thiospinel V2CuS4 by AM05 (remark: in its own antiferromagnetic order) → net magnetic moment 0.00 μB/atom
spinel CdIn2O4 (space group Fd-3m) by DFT (PBEsol) → formation energy -1.50 eV/atom
manganese distannide (space group I4/mcm) by hybrid DFT (HSE06) → formation energy 0.03 eV/atom; vs experiment: formation enthalpy -27.4 kJ/mol (tetragonal, 298 K)
Cu2ZnSnS4 (space group I-4) by BEEF-vdW → formation energy -0.47 eV/atom; vs experiment: formation enthalpy -467.6 kJ/mol
NdAlGe (space group I41md) by revPBE+D3 → volume 21.4 Å³/atom
PbCu2O2 (space group C2/c) by vdW-DF-cx → volume 14.7 Å³/atom; vs experiment: volume 15.08 Å³/atom (diffraction)
Bi2Ba3TeO9 (space group P-3c1) by vdW-DF3-opt2 → formation energy -2.12 eV/atom
double perovskite tricalcium tungstate by HSE06+D3 → computed band gap 4.81 eV; vs experiment: band gap 3.6 eV (powder, diffuse reflectance)
theta-CuAl2 (space group I4/mcm) by SCAN → bulk modulus 117 GPa; vs experiment: bulk modulus 113.4 GPa (4.2 K, ultrasonic pulse-echo)
Ag5SbS4 (space group Cmc21) by HSE06+D3 → formation energy -0.16 eV/atom
titanium(IV) chloride (space group P2_1/c) by MS2 → volume 34.6 Å³/atom; vs experiment: volume 29.62 Å³/atom (150 K, diffraction)
alpha-rhodium(III) oxide by r²SCANh → lattice constant a 5.117 Å, lattice constant c 13.838 Å; vs experiment: a = 5.11, c = 13.83 Å (D5_1 type (corundum))
LFP (space group Pnma), based on the r²SCAN + U crystal structure by DFT (PBEsol) (remark: on the structure from r²SCAN+U, of the electrons alone, at long wavelengths) → refractive index 2.07, birefringence 0.187; vs experiment: refractive index 1.702 (triphylite, at 589 nm, greatest principal value), size of the birefringence 0.007 (triphylite, at 589 nm)
chalcopyrite copper gallium sulfide by DFT (r2SCAN) → formation energy -0.71 eV/atom
Bi4Si3O12 (space group I-43d) by HSE06+D3 → computed band gap 5.42 eV; vs experiment: optical gap 4.35 eV (single crystal, transmission cut-off wavelength)
α-silver gallium oxide (space group R-3m) by BEEF-vdW → formation energy -1.22 eV/atom